First-principles data

| crystal | symmetry | system | observed | functional | remark | computed minimum direct band gap [eV] |
|---|---|---|---|---|---|---|
| GaAl2Ag3Sc3Li3 | Imm2, orthorhombic | - | - | r2SCAN meta-GGA | doubtful: the gap is so narrow that the bands may be crossed or inverted | 0.053 |
| TaSr2NO3 | Cmcm, orthorhombic | (010) plane strained biaxially by -1.2% | - | r²SCAN+rVV10 | - | 1.321 |
| LiNbO3-type ZnGeO3 | R3c | +5.4% shear strain between [1-100] and [11-20] | - | HSE12s | - | 4.092 |
| Bi2Se3 | R-3c | - | Bi2Se3 (trigonal layered, R-3m): band gap 0.2 eV (optical measurement) | DFT-LDA | - | 0.978 |
| ZrNa2Cs2S3Se | P1, triclinic | at the lattice parameters of Cs2Ag2ZrS3Se | - | HSE06 hybrid DFT | - | 3.823 |
| tetragonal SiS2 | I-42d | -1.6% biaxial strain in the (100) plane | - | HSE06 hybrid DFT | - | 4.208 |
| 10H-SiC | P3m1, trigonal | +1% equibiaxial strain in (10-10), other strain components zero | unstrained SiC (cubic, F-43m): smallest direct gap 6.0 eV (300 K) | HSE06 hybrid DFT | - | 4.095 |
| B2PAs | Pmc21 | -1.2% biaxial strain in the (001) plane | - | r²SCAN-L | - | 1.325 |
| Li5PS | P4/mmm, tetragonal | +1.6% uniaxial strain parallel to [001] | - | HSE06 hybrid DFT | - | 2.904 |
| SrO3 | Aea2, orthorhombic | sheared by +4.5% between the [100] and [010] axes | - | GGA-PBEsol | - | 2.249 |
| β-Li3Sb | - | - | Li3Sb (Fm-3m): smallest direct gap 3.1 eV (film, optical) | GW (G0W0@PBE) | - | 3.237 |
| stannite-type SnHgCu2Te4 | - | sheared by +1.5% between the [110] and [001] axes | - | HSEsol | - | 0.274 |